First-principles data

1. GaVO4 (Cmcm): r2SCAN+U (remark: without LO-TO splitting) maximum zone-center phonon frequency (no LO-TO splitting) 962 1/cm
2. CaCo2O4 (No. 63): r²SCAN density ρ 5.58 g/cm³, decomposition energy (negative if stable) 152 meV atom⁻¹, cohesive energy of the solid 5.04 eV atom⁻¹
3. CdTiO3 (Pmc21): r2SCANh calculated E_gap 3.70 eV [experiment: CdTiO3 (Pnma): band gap = 2.8 eV (powder, diffuse reflectance)]
4. B2Cr (No. 194): r²SCAN B0 287 GPa [experiment: B2Cr (P6/mmm): bulk modulus = 230 GPa (powder, high-pressure X-ray diffraction)]